Computed values

Q: What does PBEsol give for rhombohedral CdZnSSe [R3m] (same cell size and shape as HgZnSSe)?
A: The average nearest-neighbor distance is 2.438 Å and the avg. NN distance at the Cd site (4 neighbors) is 2.555 Å.

Task: estimate the PBE0 result for monoclinic ZrSi2N4 [Pm] (+1% uniaxial deformation along [100]).
Answer: computed VBM–CBM gap 3.97 eV

In the lab, unstrained SiC (3C (zinc blende), F-43m) shows a highest zone-centre phonon of 797.5 cm⁻¹ (292 K, FTIR reflectance).
Q: What does PET-OMat-S (machine-learned potential) give for 3C-silicon carbide [F-43m] (biaxially strained by +1% in the (111) plane) (remark: without LO-TO splitting)?
A: The highest optical phonon frequency at Γ is 772 cm⁻¹.

Q: What does Tersoff (force field) give for trigonal Ge5Si3 [P3m1] (P = 6 GPa)?
A: The lowest ω_opt(Γ) (< 0 if imaginary) is 79.21 cm⁻¹.

Task: estimate the HSE06 result for trigonal SnSiC2 [P3m1] (biaxially strained by -1.2% in the (0001) plane).
Answer: computed min. direct gap 2.433 eV

Task: estimate the vdW-DF-cx result for tetragonal calcium zirconium oxide (CaZrO3) [I4/mcm].
Answer: computed min. direct gap 3.655 eV

Task: estimate the PBE result for hexagonal Lu2NiSn3 [P63/mmc].
Answer: magnetic moment 0.00 Bohr magnetons per atom

Experiment gives Nb5Ge3 (I4/mcm) a band gap of 0 eV (a metal, no gap).
Q: What does PBE give for Nb5Ge3 [I4/mcm]?
A: The computed VBM–CBM gap is 0.00 eV.

Experimentally, unstrained AlAs (F-43m) has a volume of 22.67 Å³/atom (diffraction).
Q: What does PBE give for aluminum arsenide (AlAs) (-0.75% uniaxial deformation along [111])?
A: The atomic volume is 23.5 Å³/atom.

Q: What does PBE give for tetragonal Mn6OsPtN2 [P4/mmm] (remark: doubtful)?
A: The atomic volume is 11.6 Å³/atom.

Task: estimate the SevenNet-l3i5 (machine-learned potential) result for orthorhombic GaAlSb2 [Pmn21].
Answer: lowest ω_opt(Γ) (< 0 if imaginary) 46.96 cm⁻¹

Task: estimate the vdW-DF-cx result for monoclinic Hf5Zr2N7 [C2/m].
Answer: DOS within ~0.4 eV of EF 0.297 states/eV per atom

Task: estimate the r2SCAN result for NaLiNb2O6 [R3] (remark: doubtful: it includes the strain energy of another functional's geometry).
Answer: E_form -2.80 eV atom⁻¹

Task: estimate the rev-vdW-DF2 result for monoclinic Ge3C5 [Cm].
Answer: atomic volume 12.8 Å³/atom

Task: estimate the r2SCAN result for orthorhombic ZrMoIr2Si2 [Pmc21] (P = 8 GPa).
Answer: maximum first-shell Zr–neighbour separation r_max 3.383 Å and volume change -2.992 %

Task: estimate the WC result for cubic HfPdAl [F-43m] (same cell size and shape as HfAuAl).
Answer: DOS within ~0.2 eV of EF 1.779 states/eV per atom and Fermi-surface average of vF 1.523 10⁵ m/s

Task: estimate the PBE result for Li2SbVO6 [R-3] (on the lattice of Li2SbNbO6).
Answer: computed VBM–CBM gap 1.49 eV

Task: estimate the PBE+D4 result for a freestanding sheet of In2SeS (in-plane εxx = εyy = +1.5%).
Answer: conduction-band effective mass 0.21 m_e

Experimentally, NiFe (alloy, Fm-3m) has an ordered moment of 2.6 μB (for Fe, neutron diffuse scattering).
Q: What does PW91 give for rhombohedral NiFe [R-3m]?
A: The DOS within ~0.2 eV of EF is 0.896 states/eV per atom, the Fermi-surface average of vF is 3.542 10⁵ m/s, the spin polarization around the Fermi energy is -47.35 % and the maximum atom-resolved spin moment is 2.459 Bohr magnetons.

Q: What does SevenNet-0 (machine-learned potential) give for monoclinic YScSi2O7 [C2]?
A: The atomic volume is 12.5 Å³/atom.

In experiments on CuGaO2 (R-3m), the volume is 11.32 Å³/atom (diffraction).
Q: What does WC give for 2H delafossite copper gallium oxide?
A: The atomic volume is 11.1 Å³/atom.

In the lab, unstrained Li2MnO3 (C2/m) shows an ordered moment of 2.296 μB (single crystal, for Mn, 10 K, single-crystal neutron diffraction).
Task: estimate the PBEsol result for layered Li2MnO3 (-0.75% uniaxial deformation along [100]) (remark: not the ground state).
Answer: maximum atom-resolved spin moment 2.409 Bohr magnetons, E(ε) − E(0) 0.391 meV/atom and σ (uniaxial, tension positive) -2.064 GPa

Q: What does PBEsol give for orthorhombic PdNiSi2 [Pmc21] (same cell size and shape as CoNiSi2)?
A: The average nearest-neighbor distance is 2.253 Å and the avg. NN distance at the Pd site (6 neighbors) is 2.410 Å.

In experiments on HfO2 (amorphous), the band gap is 5.7 eV (electron energy loss spectroscopy).
Task: estimate the PBEsol result for antipolar orthorhombic hafnia.
Answer: computed VBM–CBM gap 3.92 eV